When ScTi2B6 (space group P6/mmm) (in the unit cell of ScV2B6) is calculated with LDA, the theoretical band-gap energy is 0.0 eV.

As measured, NbO2 (I41/a) has a formation enthalpy of -2.79 eV/atom (tetragonal, 298 K). We ran r²SCAN on distorted-rutile niobium dioxide (space group I41/a) and found that its heat of formation is -2.8 eV atom⁻¹.

In the lab, CO2 (alpha-CO2 (cubic), Pa-3) shows a highest zone-centre phonon of 2344 cm⁻¹ (film, 65 K, infrared transmission spectroscopy). We ran SevenNet-0+D3(BJ) (machine-learned potential) on CO2 (space group Pbcn) (remark: without LO-TO splitting) and found that its highest-frequency Γ mode without LO–TO splitting is 2371 1/cm.

When In6NSb2PAs2 (space group Cm) (+2.4% equibiaxial strain in (001), other strain components zero) is calculated with r²SCAN, the theoretical band-gap energy is 0.0 eV.

We ran PBEsol on Nb7Ge (space group I4/mmm) and found that its heat of formation is -0.1 eV atom⁻¹.

We ran LDA on MgLa2SiSe6 (space group R-3) and found that its heat of formation is -1.3 eV atom⁻¹.

We ran HSE06 on SrLaVO4 (space group Cmmm) (remark: doubtful: it includes the strain energy of another functional's geometry) and found that its heat of formation is -3.1 eV atom⁻¹.

Experimentally, unstrained Cu2ZnSiSe4 (wurtz-stannite, Pmn21) has a smallest direct gap of 2.35 eV (300 K). We ran PBEsol on Cu2ZnSiSe4 (space group Pmn21) (-1% biaxial strain in the (010) plane) and found that its theoretical Eg (direct) is 0.543 eV.